Calculated properties

| crystal | symmetry | system | method | remark | result | measured |
|---|---|---|---|---|---|---|
| tetragonal H8N2IBr | P4mm | - | HSE06+D3 | - | computed E_gap 4.9 eV | - |
| cubic HfAuCuIn | F-43m | (110) slab, 4.6-Å-thick slab | mTASK | - | WF 3.6 eV | - |
| orthorhombic TaWV2S8 | Pmm2 | Sb substitutional on vanadium (Sb_V) (site 1 of 2), 1 in every 4 substituted | LDA | - | near-Fermi-level density of states (DOS, window half-width ≈ 0.4 eV) 0.540 states/eV per atom; largest atomic spin magnetic moment 0.000 μ_B | - |
| Mn2InTaO6 | R3 | neutral Mn-on-In antisite, 40-atom cell, from the pure elements | r²SCAN+rVV10 | doubtful: the run may have ended in a false, metastable or unconverged electronic or spin state | formation energy E_f -0.2 eV | - |
| ScZrZn2 | P4/mmm | (110) surface, 11.5 Å film | HSEsol+SOC | - | computed E_gap 0.0 eV | - |
| tetragonal CaMgGe | P4/nmm | - | PBEsol | - | shear modulus (VRH average) 33.20 GPa; E_VRH 81.06 GPa; elastic constant C11 93.38 GPa; elastic constant C12 21.11 GPa; elastic constant C13 29.67 GPa; elastic constant C33 87.82 GPa | - |
| tetragonal Fe6Pt3PdNi2 | P4/mmm | Co substitutional on Fe (Co_Fe) (site 1 of 3), Co doping level: 16.7% | HSE06 | - | near-Fermi-level density of states (DOS, window half-width ≈ 0.4 eV) 0.456 states/eV per atom; DOS spin polarization near E_F -53.57 %; total spin moment m_s of the cell 20.82 μ_B; largest atomic spin magnetic moment 3.403 μ_B | - |
| monoclinic MgAgF4 | P21/c | (001) slab, 8.1-Å-thick slab | r²SCAN+SOC | - | WF 7.1 eV | - |
| hexagonal TiCoSn | P63/mmc | - | PBEsol | - | average volume per atom 15 A^3/atom | TiCoSn (F-43m): volume = 17.97 Å³/atom (diffraction) |
| rhombohedral Ag3AuSe2 | R32 | (10-10) slab, 4.2-Å-thick slab | HSE06 | - | computed E_g (direct) 2.219 eV | bulk Ag3AuSe2 (I4132): band gap = 0.9 eV (powder, diffuse reflectance) |
| tetragonal ZrTiAg | P4/nmm | - | PBEsol | - | elastic constant C33 190.9 GPa; elastic constant C44 55.82 GPa; Poisson's ratio (Hill) 0.338; longitudinal sound velocity v_l (polycrystalline) 4.891 km s⁻¹; isotropic aggregate V_S 2.422 km s⁻¹; Debye temperature Θ_D from the average sound velocity 306.2 K | - |
| orthorhombic IrPdSi2 | Pmc21 | (010) slab, 6.1-Å-thick slab | HSE06 | doubtful: it includes the strain energy of another functional's geometry | surface energy 2.0 J/m^2 | - |